Computed values

r²SCAN+D3(BJ) run on orthorhombic lithium selenogallate (LiGaSe₂) [#49], Pccm-type order, 50% pairs of dissimilar atoms finished: atomic volume = 23.2 Å³ per atom; vs experimental value: LiGaSe2 (Pna21): volume = 22.98 Å³/atom (diffraction)
DFT-r2SCAN run on monoclinic Ag₃AuBa₃In₂ [#8] finished: a-axis length = 12.21 angstrom, unit-cell parameter b = 4.985 angstrom, unit-cell edge length c = 9.587 angstrom, D_calc = 7.082 g cm⁻³, mean nearest-neighbor separation = 3.041 angstrom, lattice parameter β (conventional cell) = 110.9 °
MS2 run on rhombohedral Hf₃N₈Si₃ [#146], (0001) plane strained biaxially by +4.5%, remaining dimensions unchanged finished: E_strained − E_unstrained = 43.74 meV/atom, mean in-plane normal stress in the tension-positive convention = 12.82 GPa
DFT-r2SCAN run on NaBa2Sr2B3N6 [Fmmm] finished: formation energy per atom = -1.22 eV atom⁻¹
DFT-r2SCAN run on monoclinic Cu₃GeP₆Si₂ [#5] finished: computed energy band gap = 0.00 eV
PET-OMAD-S (machine-learned potential) run on Ta4AuHgC2 [P-6m2] (remark: without LO-TO splitting) finished: top zone-centre optical mode = 699 cm⁻¹
WC run on Pb2Mg2SeTe3 [P-4m2] finished: electron effective mass m* = 0.73 m_e
DFT-HSE06 run on PtNi3Si2 [P-6m2], at 4.5 GPa finished: computed energy band gap = 0.00 eV